Ni3 Pt3 Ti4 (No. 38), superlattice period 1 + 1 by DFT-HSE06 → computed band gap 0.00 eV
NbPt3 (I4/mmm) by r2SCAN+D3(BJ) → computed band gap 0.00 eV
Co1 Fe1 Ta4 (No. 97) by DFT-PBEsol → computed band gap 0.00 eV
BaSrGa6Al2 (Pmn21), 2 + 2 superlattice by DFT-r2SCAN → computed band gap 0.00 eV
ordered NaCuBr0.5Cl0.5I (No. 156), superlattice period 2 + 2 by B1WC → computed band gap 2.49 eV
4H-SnS2 (P63mc) by revM11 → computed band gap 6.72 eV [measured: band gap 2.22 eV (4-layer polytype, optical absorption)]
Au1 Cu2 Fe2 Ni1 Pt2 (No. 115), superlattice period 1 + 1 by DFT-PBEsol → computed band gap 0.00 eV
ordered Sr0.5Ca0.5Co2Ga2 (No. 22), superlattice period 1 + 1 by DFT-PBEsol → computed band gap 0.00 eV